Computed values

At the GGA-PBE level, ErAuSn [P63mc] shows a volume per atom of 24 A^3/atom. When ErAuSn (F-43m) is measured, the volume is 24.02 Å³/atom (diffraction).
According to r²SCAN, Be3Sb2 [Ia-3] has a volume per atom of 19 A^3/atom.
According to r²SCAN, MgFeVO5 [C2/c] has a volume per atom of 12 A^3/atom.
At the r²SCAN level, Ru4Pt4Sb [Pmma] shows a volume per atom of 16 A^3/atom.
At the r²SCAN level, CuHfNS [P4/nmm] shows a volume per atom of 14 A^3/atom.
At the r²SCAN level, ZrPtBe2 [Fm-3m] shows a volume per atom of 13 A^3/atom.
At the GGA-PBE level, Sm2MgS4 [Fd-3m] shows a volume per atom of 26 A^3/atom.
At the r²SCAN level, Ca3Ag2Si4 [Pbam] shows a volume per atom of 22 A^3/atom.
According to r²SCAN, Na3AlTi2O6 [C2/m] (no spin) has a volume per atom of 10 A^3/atom.
At the r²SCAN level, AgMn3CrSe5 [R3m] shows a volume per atom of 23 A^3/atom.
According to GGA-PBE, Li8LaSi4 [I4/mmm] has a volume per atom of 16 A^3/atom.
According to r²SCAN, CeCo5P3 [Cmcm] has a volume per atom of 13 A^3/atom.
According to vdW-DF-cx, MgAl2H8 [C2] (no spin) has a volume per atom of 11 A^3/atom.
At the r2SCAN+rVV10 level, AuIn2SnP3 [P3m1] shows a volume per atom of 27 A^3/atom.
At the r2SCAN+rVV10 level, CsPbCl3 [P63mc] shows a volume per atom of 35 A^3/atom. In the lab, CsPbCl3 (Pm-3m) shows a volume of 35.22 Å³/atom (diffraction).
According to r2SCAN+rVV10, VOF2 [P4/nmm] has a volume per atom of 14 A^3/atom.
According to HSE, dolomite-type BaTi(BO3)2 has a volume per atom of 12 A^3/atom. Measurements on it find a volume of 11.92 Å³/atom (diffraction).
According to GGA-PBE, Li10Mn2O7 [C2] has a volume per atom of 9 A^3/atom.
At the r²SCAN level, SrCuO2 [Cmcm] shows a volume per atom of 14 A^3/atom.
At the r²SCAN level, LiScCl3 [P-1] shows a volume per atom of 22 A^3/atom.
At the r2SCAN+rVV10 level, Na3Cu2SiP3 [C2/m] shows a volume per atom of 17 A^3/atom.
At the r2SCAN+U level, CaAg2MnCl6 [P21/m] shows a volume per atom of 25 A^3/atom.
According to r2SCAN+rVV10, CaTh2Br6 [C2/m] has a volume per atom of 31 A^3/atom.
At the r²SCAN level, CsTlO2 [P63/mmc] shows a volume per atom of 18 A^3/atom.